- cubic AlGaCuPt [F-43m, #216]: hybrid DFT (HSE06) calculated band gap 0.00 eV
- trigonal Ni7Ag2Ru3 [P3m1, #156]: DFT-PBEsol calculated band gap 0.00 eV
- tetragonal SnAuCo [I4/mmm, #139], at 6 GPa: DFT (r2SCAN) calculated band gap 0.00 eV
- orthorhombic CoFeCrYC [Pmmm, #47], -4.5% biaxial strain in the (001) plane, other dimensions held: DFT-PBEsol calculated band gap 0.00 eV
- tetragonal Ru4Pt5Rh [P4/mmm, #123]: SOGGA calculated band gap 0.00 eV
- tetragonal CuNi4La2Si3 [P-4m2, #115], -1.5% biaxial strain in the (110) plane: DFT-PBEsol calculated band gap 0.00 eV
- orthorhombic GaPt2Sc3 [Immm, #71], -1% biaxial strain in the (010) plane: DFT-PBEsol calculated band gap 0.00 eV
- monoclinic Ni6AgCo [P2/m, #10]: hybrid DFT (HSE06) (remark: doubtful: the cell isn't fully relaxed) calculated band gap 0.00 eV
- tetragonal AuSrTeF [P4/nmm, #129]: hybrid DFT (HSE06) calculated band gap 1.43 eV
- tetragonal CuCaSr4 [P4/mmm, #123]: HSEsol calculated band gap 0.00 eV
- trigonal In3Al9N2 [P-3m1, #164], on the lattice of Sc9In3N2: hybrid DFT (HSE06) calculated band gap 0.00 eV
- tetragonal PbGa2Ir4Sr4Ge [I4mm, #107]: optB88-vdW calculated band gap 0.00 eV
- tetragonal SnSr6SiO2 [P4/mmm, #123], on the lattice of Ca6SnSiO2: DFT-PBEsol calculated band gap 0.00 eV
- trigonal GaNaSSe [P3m1, #156]: HSE06+D3(BJ) calculated band gap 0.00 eV
- InYAl2N4 [P3m1]: evGW0@r²SCAN calculated band gap 2.46 eV
- Ni3GeSi2 [Pmm2], +6.75% shear strain between [001] and [100]: DFT-PBEsol calculated band gap 0.00 eV
- monoclinic Ag3Sc3Te2Se4 [C2/m, #12]: hybrid DFT (HSE06) calculated band gap 1.30 eV
- YSc2InN [P4/mmm], +1.5% biaxial strain in the (100) plane: DFT-PBEsol calculated band gap 0.00 eV
- cubic AlCoMnTa [F-43m, #216], +2.4% biaxial strain in the (110) plane: HSE03 calculated band gap 0.95 eV
- rhombohedral NbAgN2 [R-3m, #166]: PBEsol0 calculated band gap 2.24 eV
- rhombohedral CdRb4As2 [R-3m, #166], on the lattice of K4CdAs2: hybrid DFT (HSE06) calculated band gap 1.25 eV
- orthorhombic Ba4SbI5 [Immm, #71]: hybrid DFT (HSE06) calculated band gap 2.03 eV
- U3O8 [P-31m]: HSE12s (remark: doubtful) calculated band gap 0.00 eV; vs lab value: U3O8 (Amm2): band gap = 1.89 eV (film, UV-vis spectroscopy)
- α-PbO2 [Pbcn], +0.8% uniaxial strain along [001]: DFT-PBEsol calculated band gap 0.00 eV; vs lab value: unstrained PbO2 (β, P42/mnm): optical gap = 1.7 eV
- tetragonal BiCuSb [I4mm, #107], on the lattice of CuInSb: r²SCAN+D3(BJ) calculated band gap 0.00 eV
- trigonal SnNiAuAg [P3m1, #156]: PBEsol+DMFT calculated band gap 0.00 eV
- monoclinic AgNCO [P2_1/m, #11]: HSE06+D3 calculated band gap 4.48 eV
- rhombohedral Al5Ga2P7 [R3m, #160], +2% uniaxial strain along [11-20]: hybrid DFT (HSE06) calculated band gap 2.09 eV
- monoclinic In2Ag2Cu4Pd [C2/m, #12]: SOGGA calculated band gap 0.00 eV
- monoclinic Pb2NaYS4 [P2/m, #10], on the lattice of YNaSn2S4: hybrid DFT (HSE06) calculated band gap 1.88 eV
- Fe2Rh5Si [Pbam]: hybrid DFT (HSE06) calculated band gap 0.00 eV
- monoclinic Al2Se3S2 [Cm, #8], -1% uniaxial strain along [010]: hybrid DFT (HSE06) calculated band gap 2.67 eV